## Mg₃Ir₂RhIn₃ [#189]
LDA results
calculated energy band gap: 0.00 eV

## Hg₂Br₃I [#8], pressurized to 2 GPa
HSE06+D3 results
min. optical phonon freq. at Γ (imag. as negative): 14.25 cm^-1

## Ca2C3 [Pnnm]
PBEsol results
incompressibility: 66 GPa
experiment: Ca2C3 (monoclinic C2/m): bulk modulus 84 GPa (synchrotron powder XRD on decompression)

## YCa2SbO6 [R3]
SevenNet-0 (machine-learned potential) results
elastic constant C44: 71.49 GPa
Poisson's ratio (Voigt–Reuss–Hill average): 0.287
longitudinal sound velocity vl (polycrystalline): 6.778 km/s
polycrystalline transverse sound velocity: 3.706 km/s
θD^el: 512.1 K

## ZnPbF6 [R-3], +2% uniaxial strain along [1-100]
PBEsol results
V/N: 14.5 A^3/atom
experiment: unstrained ZnPbF6 (R-3): volume 13.86 Å³/atom (diffraction)

## ZrSSe [#156], pressurized to 3 GPa
r²SCAN+D3(BJ) results
ΔV/V: -6.922 %

## Sr₃Sc₂O₆ [#139]
r2SCAN results
V/N: 15.1 A^3/atom

## Cu2NiSiS4 [I-42m]
PBEsol results
remark: not the ground state
total magnetic moment per atom: 0.11 μB per atom

## SnMgSe₂ [#186], uniaxial strain ∥ [1-100]: -0.8%
r²SCAN+rVV10 results
remark: without LO-TO splitting
highest Γ-point phonon frequency: 307 cm^-1

## Ba₃SSe₂ [#164]
PBEsol results
crystal density: 4.909 g/cm^3
mean NN distance: 3.226 angstrom
length of lattice vector a: 4.577 angstrom
unit-cell edge length c: 11.22 angstrom
average distance from the Ba site to its 6 nearest neighbors: 3.238 angstrom

## nickel digermanide (NiGe₂) [#58], cell parameters taken from PtGe₂
HISS results
electronic DOS in a window of about ±0.2 eV centered on the Fermi energy: 0.326 states/eV per atom

## Ba₂TiMnSe₆ [#164], ε_biax = +2.25% in the (0001) plane
r2SCAN results
remark: not the ground state; without LO-TO splitting
highest Γ-point phonon frequency: 301 cm^-1

## 1T-palladium diselenide [#164]
HSE06+D3(BJ) results
remark: without LO-TO splitting
highest Γ-point phonon frequency: 251 cm^-1
experiment: PdSe2 (orthorhombic puckered pentagonal layered, Pbca): highest zone-centre phonon 271.5 cm⁻¹ (300 K, Raman)

## Sr₂Ni₂Ru₂Si₃Ge [#5]
HSE06 results
calculated energy band gap: 0.00 eV

## CuPtAgAl [F-43m]
SevenNet-l3i5 (machine-learned potential) results
V/N: 14.9 A^3/atom

## SnPt₂Se₆ [#164], ε_biax = +0.5% in the (0001) plane
HSE06+D3(BJ) results
V/N: 21.1 A^3/atom

## Zn₃CdIn₂P₂N₈ [#1]
r2SCAN results
formation energy: -0.38 eV/atom

## Au2AgCu [Immm]
HSE06 results
calculated energy band gap: 0.00 eV

## Nb₄N₂PAs [#187]
PBEsol results
elastic constant C33: 363.7 GPa
elastic constant C44: 134.2 GPa
Poisson's ratio (Voigt–Reuss–Hill average): 0.312
longitudinal sound velocity vl (polycrystalline): 6.795 km/s
polycrystalline transverse sound velocity: 3.551 km/s
θD^el: 497.0 K

## Mn₂FeZn [#123]
HSE06 results
remark: doubtful: it relaxed to a cell whose proportions differ from the given one's by over 8%
elastic constant C13: 79.50 GPa
elastic constant C33: 138.8 GPa
elastic constant C44: 86.37 GPa
maximum atom-resolved spin moment: 4.134 Bohr magnetons
Poisson's ratio (Voigt–Reuss–Hill average): 0.240
longitudinal sound velocity vl (polycrystalline): 4.990 km/s

## orthorhombic silver aluminium oxide, uniaxial strain ∥ [001]: +4.5%, transverse dimensions constant
PBEsol results
calculated energy band gap: 0.76 eV
experiment: unstrained AgAlO2 (orthorhombic β, Pna21): band gap 2.95 eV

## MgZn₃Ge₄As₈ [#1]
r²SCAN+rVV10 results
formation energy: -0.23 eV/atom

## Ba2CaWO6 [C2/m], +2% uniaxial strain along [001], other dimensions held
r2SCAN results
mean NN distance: 2.141 angstrom
minimum first-shell coordination distance d_min of Ba: 2.797 angstrom
maximum first-shell Ba–neighbour separation r_max: 3.297 angstrom

## BaAgGa₃ [#107], ε_biax = +1.6% in the (001) plane
OFR2 results
electronic DOS in a window of about ±0.2 eV centered on the Fermi energy: 0.429 states/eV per atom
average in-plane stress (tensile positive): 1.221 GPa